Calculated properties

ZrScInC (P-6m2, No. 187) (-2% biaxial strain in the (10-10) plane) was studied in r2SCAN, where its calculated band gap E_g equals 0.00 eV. Within PBEsol0, NaLiTa2S6 (R32, No. 155) is found to have a calculated band gap E_g of 1.04 eV. Within PBE+D3, Cd3Sn5O8 (P4mm, No. 99) is found to have a calculated band gap E_g of 0.00 eV. Within LDA, SiO2 (I4_1/amd, No. 141) (at 1.5 GPa) is found to have a calculated band gap E_g of 5.86 eV. As measured, SiO2 (quartz, P3121) at ambient pressure has a band gap of 9.0 eV (approximate). Within HSE06@PBE, InGaSeTe (P3m1) (+5.4% shear strain between [11-20] and [1-100]) is found to have a calculated band gap E_g of 0.80 eV. SnGeBi2Te5 (R3m, No. 160) (-1% biaxial strain in the (0001) plane) was studied in LDA, where its calculated band gap E_g equals 0.00 eV. Hf2Ti5N7 (Immm) (-3.6% biaxial strain in the (001) plane) was studied in rSCAN, where its calculated band gap E_g equals 0.00 eV. Within HSE06@PBE, WO3 (Pbca, No. 61) is found to have a calculated band gap E_g of 2.97 eV. In the lab, WO3 (P21/c) shows a band gap of 2.75 eV. Within PBEsol, LaCu2InO4 (C2/m, No. 12) is found to have a calculated band gap E_g of 1.01 eV. Within HSE06@PBE, BPS4 (I222, No. 23) is found to have a calculated band gap E_g of 3.10 eV. Experiment gives BPS4 (alloy, Ibam) a band gap of 3.3 eV (UV-vis-NIR spectroscopy). HfZr2C3 (P-3m1, No. 164) was studied in WC, where its calculated band gap E_g equals 0.00 eV. K5CuSb2 (R-3m, No. 166) (-1.2% biaxial strain in the (0001) plane) was studied in PBEsol0, where its calculated band gap E_g equals 2.23 eV.